Computed values

crystal & space group & system & method & remark & top zone-centre optical mode [cm^-1] & experiment \\
\hline
ZrCoGe & P6$_{3}$/mmc & - & MACE-MPA-0 (machine-learned potential) & without LO-TO splitting & 269 & - \\
BiScCl$_{6}$ & R-3 & - & GGA-PBEsol & without LO-TO splitting & 303 & - \\
Mg$_{4}$CdS$_{3}$Se$_{2}$ & R3m & - & PET-MAD-S 1.6 (machine-learned potential) & without LO-TO splitting & 357 & - \\
PbOsF$_{6}$ & R-3 & - & SevenNet-l3i5 (machine-learned potential) & without LO-TO splitting & 619 & - \\
Cu$_{2}$Ge$_{3}$ & P6$_{3}$/mmc & - & PET-OMAD-S (machine-learned potential) & without LO-TO splitting & 241 & - \\
β-manganese pyrovanadate & - & - & GGA-PBEsol & doubtful: it relaxed to a cell whose proportions differ from the given one's by over 8%; without LO-TO splitting & 766 & - \\
InAl$_{4}$P$_{4}$Sb & Imm2 & - & SevenNet-l3i5 (machine-learned potential) & without LO-TO splitting & 401 & - \\
rutile magnesium fluoride & P4$_{2}$/mnm & - & GGA-PBEsol & without LO-TO splitting & 500 & highest zone-centre phonon 511.2 cm⁻¹ (rutile, single crystal, 300 K, Raman spectroscopy) \\
LaMgAl$_{4}$ & F-43m & - & GGA-PBEsol & without LO-TO splitting & 364 & - \\
Fe$_{8}$GaGe$_{2}$ & Immm & - & PET-OMat-S (machine-learned potential) & doubtful: it relaxed to a cell whose proportions differ from the given one's by over 8%; without LO-TO splitting & 280 & - \\
In$_{4}$Ta$_{2}$O$_{11}$ & P-1 & - & SevenNet-0 (machine-learned potential) & without LO-TO splitting & 843 & - \\
Sn$_{3}$CuNi$_{2}$ & R-3c & - & GGA-PBEsol & without LO-TO splitting & 259 & - \\
carbon disulfide & P4$_{2}$/mnm & under an applied pressure of 2 GPa & HSE06+D3 & without LO-TO splitting & 1550 & CS2 (Cmce) at ambient pressure: highest zone-centre phonon 1530 cm⁻¹ (ATR infrared) \\
pseudocubic Si$_{3}$P$_{4}$ & P-43m & - & PET-OMat-S (machine-learned potential) & without LO-TO splitting & 500 & Si3P4 (P-43m): highest zone-centre phonon 494 cm⁻¹ (nanostructure, infrared absorption) \\
Ca4ZnTe4S & Immm & - & PET-MAD-S 1.6 (machine-learned potential) & without LO-TO splitting & 266 & - \\
Ir3Cu & I4/mmm & - & GGA-PBEsol & without LO-TO splitting & 222 & - \\
Fe$_{9}$Co$_{2}$Ni & P4/mmm & - & EAM (force field) & without LO-TO splitting & 317 & - \\
Zr$_{2}$TaSb & P4/mmm & - & PET-OMat-S (machine-learned potential) & without LO-TO splitting & 194 & - \\
KCaSbBr2Cl4 & C2 & - & PET-OMat-S (machine-learned potential) & without LO-TO splitting & 235 & - \\
cesium hexafluoroaluminate & I4/m & - & GGA-PBEsol & without LO-TO splitting & 541 & - \\
Pb2BiI & R-3m & - & GGA-PBEsol & without LO-TO splitting & 84 & - \\
Ti$_{4}$Al$_{3}$ & P6/mmm & - & EAM (force field) & doubtful: it relaxed to a cell whose proportions differ from the given one's by over 8%; without LO-TO splitting & 410 & - \\
Ti$_{3}$Mo$_{5}$ & Imm2 & - & GGA-PBEsol & without LO-TO splitting & 287 & - \\
Ag$_{2}$Cu$_{7}$ & Immm & - & MACE-MPA-0 (machine-learned potential) & without LO-TO splitting & 232 & - \\
HfTi$_{4}$C$_{5}$ & R-3m & - & PET-OMat-S (machine-learned potential) & without LO-TO splitting & 698 & - \\
PtPd$_{3}$Ge$_{2}$ & P-6m2 & - & PET-OMat-S (machine-learned potential) & without LO-TO splitting & 226 & - \\
Mo$_{2}$IrCo & P4/mmm & - & MACE-MPA-0 (machine-learned potential) & without LO-TO splitting & 199 & - \\
TiPt$_{6}$Sn & P4/mmm & - & PET-OMat-S (machine-learned potential) & without LO-TO splitting & 226 & - \\
LaRuC$_{2}$ & Amm2 & - & PET-OMAD-S (machine-learned potential) & without LO-TO splitting & 1209 & - \\
MoOs$_{3}$ & Pmmn & - & GGA-PBEsol & without LO-TO splitting & 232 & - \\
LaZn$_{4}$Ga$_{2}$ & Cmmm & - & HSE & without LO-TO splitting & 219 & - \\
Ti$_{3}$AuIn$_{2}$ & P4/mmm & - & SOGGA & without LO-TO splitting & 246 & - \\